First-principles data

cubic MnCo2Ge (Fm-3m) by r²SCAN → elastic constant C12 164.3 GPa, elastic constant C44 140.1 GPa, largest spin moment on one atom 3.252 μB, Poisson's ratio (Hill average) 0.284, longitudinal speed of sound in a polycrystal 6.321 km/s, transverse speed of sound in a polycrystal 3.471 km/s; vs observed: ordered moment = 3.6 μB (L21, for Mn)
fcc iron (Fm-3m) by PBE (remark: not the ground state) → elastic constant C12 148.6 GPa, elastic constant C44 184.8 GPa, Poisson's ratio (Hill average) 0.227, longitudinal speed of sound in a polycrystal 6.740 km/s, transverse speed of sound in a polycrystal 4.005 km/s, elastic Debye temperature 602.6 K; vs observed: C12 = 122 GPa (fcc, 1428 K), C44 = 77 GPa (fcc, 1428 K); Fe (Im-3m): longitudinal speed of sound = 5.96 km/s (bulk (plate) velocity), Debye temperature = 467 K (bulk Fe, approximate value); Fe (bcc, Im-3m): transverse speed of sound = 3.25 km/s (298 K); Fe (α, Im-3m): Poisson's ratio = 0.29 (298 K)
fct CoPt by PBE → elastic constant C12 96.94 GPa, elastic constant C13 157.4 GPa, elastic constant C33 305.7 GPa, elastic constant C44 130.4 GPa, largest spin moment on one atom 1.905 μB, Poisson's ratio (Hill average) 0.287; vs observed: ordered moment = 1.7 μB (for Co, on a powder)
cubic HfRu (Pm-3m), cell parameters taken from HfCo by PBEsol (remark: doubtful) → elastic constant C12 203.3 GPa, Poisson's ratio (Hill average) 0.314
tetragonal MoCo2Al (P4/mmm) by r²SCAN (remark: doubtful: it relaxed to a cell whose proportions differ from the given one's by over 8%) → elastic constant C12 81.57 GPa, elastic constant C13 162.7 GPa, elastic constant C33 304.3 GPa, elastic constant C44 120.2 GPa, largest spin moment on one atom 1.360 μB, Poisson's ratio (Hill average) 0.290
cubic cobalt (Fm-3m) by PBEsol → elastic constant C12 201.2 GPa, elastic constant C44 167.5 GPa, largest spin moment on one atom 1.586 μB, Poisson's ratio (Hill average) 0.295, longitudinal speed of sound in a polycrystal 6.551 km/s, transverse speed of sound in a polycrystal 3.535 km/s; vs observed: C12 = 160 GPa (298 K), C44 = 92 GPa (298 K), Poisson's ratio = 0.337 (β (fcc), 298 K); Co (P63/mmc): longitudinal speed of sound = 5.827 km/s (298 K), transverse speed of sound = 3000 m/s; Co (cubic close-packed (fcc), nanocrystalline, Fm-3m): ordered moment = 1.8 μB (film, 21.6 nm, for Co, 300 K, SQUID magnetometry)
Ni (Fm-3m) by r²SCAN → elastic constant C12 169.7 GPa, elastic constant C44 137.8 GPa, largest spin moment on one atom 0.767 μB, Poisson's ratio (Hill average) 0.294, longitudinal speed of sound in a polycrystal 6.140 km/s, transverse speed of sound in a polycrystal 3.318 km/s; vs observed: C12 = 153 GPa (298 K), C44 = 124 GPa (cubic, single crystal, 298 K, adiabatic), ordered moment = 0.62 μB (for Ni, neutron scattering), Poisson's ratio = 0.3 (fcc), longitudinal speed of sound = 5.63 km/s (polycrystal, 293 K), transverse speed of sound = 3 km/s (isotropic)
trigonal CoAl2 (P-3m1) by PBEsol → elastic constant C12 97.67 GPa, elastic constant C13 59.20 GPa, elastic constant C33 291.3 GPa, elastic constant C44 53.47 GPa, largest spin moment on one atom 0.469 μB, Poisson's ratio (Hill average) 0.291
CsCl-type VFe by PBEsol → elastic constant C12 204.9 GPa, elastic constant C44 75.24 GPa, largest spin moment on one atom 0.903 μB, Poisson's ratio (Hill average) 0.378, longitudinal speed of sound in a polycrystal 6.424 km/s, transverse speed of sound in a polycrystal 2.841 km/s; vs observed: ordered moment = 0.91 μB (for Fe, ordered alloy, average Fe moment)
cubic Ni2MnGa (Fm-3m) by PBEsol → elastic constant C12 179.3 GPa, elastic constant C44 125.7 GPa, largest spin moment on one atom 3.179 μB, Poisson's ratio (Hill average) 0.387; vs observed: C12 = 143 GPa (L2_1 austenite, single crystal, 300 K, near-stoichiometric, ultrasound), C44 = 103 GPa (L2_1), ordered moment = 3.84 μB (L2_1 austenite, for Mn, neutron diffraction)
B2 iron rhodium (Pm-3m) by PBE → elastic constant C12 165.1 GPa, elastic constant C44 110.4 GPa, largest spin moment on one atom 3.265 μB, Poisson's ratio (Hill average) 0.322, longitudinal speed of sound in a polycrystal 5.608 km/s, transverse speed of sound in a polycrystal 2.872 km/s; vs observed: ordered moment = 3.3 μB (CsCl type, for Fe, antiferromagnetic state, low temperature, near-equiatomic)
full-Heusler Co2MnSi by PBEsol → elastic constant C12 192.8 GPa, elastic constant C44 159.8 GPa, largest spin moment on one atom 2.932 μB, Poisson's ratio (Hill average) 0.289, longitudinal speed of sound in a polycrystal 7.227 km/s, transverse speed of sound in a polycrystal 3.934 km/s; vs observed: ordered moment = 3.6 μB (L21, for Mn)
cubic Fe3Au (Pm-3m) by WC → elastic constant C12 175.5 GPa, elastic constant C44 101.4 GPa, largest spin moment on one atom 2.670 μB, Poisson's ratio (Hill average) 0.369, longitudinal speed of sound in a polycrystal 4.737 km/s, transverse speed of sound in a polycrystal 2.157 km/s
Heusler MnNi2Ge (Fm-3m) by r²SCAN → elastic constant C12 169.4 GPa, elastic constant C44 90.26 GPa, largest spin moment on one atom 3.678 μB, Poisson's ratio (Hill average) 0.405
rock-salt NdSe (Fm-3m) by PBE → elastic constant C12 26.66 GPa, elastic constant C44 15.43 GPa, largest spin moment on one atom 3.261 μB, Poisson's ratio (Hill average) 0.317, longitudinal speed of sound in a polycrystal 3.842 km/s, transverse speed of sound in a polycrystal 1.989 km/s; vs observed: ordered moment = 1.57 μB (cubic, for Nd, 4.2 K)